* Cd₂MgP₂ in P3̄m1: r2SCAN+rVV10 magnetization M 0.00 Bohr magnetons per atom
* Ni₇Te in I4/m: DFT-r2SCAN magnetization M 0.53 Bohr magnetons per atom
* CoBO3 in R-3c: r2SCAN+U magnetization M 0.00 Bohr magnetons per atom
* Ti₃B₄C₂ in R3̄m: DFT-r2SCAN magnetization M 0.00 Bohr magnetons per atom
* TiCd₁₄Te₁₆ in P4̄2₁m: r2SCAN+rVV10 magnetization M 0.00 Bohr magnetons per atom
* AuCa₂O₂Cl in R3̄m: DFT-r2SCAN magnetization M 0.00 Bohr magnetons per atom
* CdHgGeS₄ in Pc: HSE06+D3 magnetization M 0.00 Bohr magnetons per atom
* HgIn4Te2Se in P2/m: r2SCAN+rVV10 magnetization M 0.00 Bohr magnetons per atom
* Ta₂Sc₇N₇ in I4/mmm: DFT-r2SCAN magnetization M 0.00 Bohr magnetons per atom
* MgScBO4 in Pnma: DFT-r2SCAN magnetization M 0.00 Bohr magnetons per atom
* γ-Si3N4 in Fd-3m: r2SCAN+rVV10 magnetization M 0.00 Bohr magnetons per atom
* SnMnCo₂ in Fm3̄m: DFT-r2SCAN magnetization M 1.30 Bohr magnetons per atom [measured: net moment 1.26 μB/atom (at 5 K, by SQUID magnetometry, on a polycrystal)]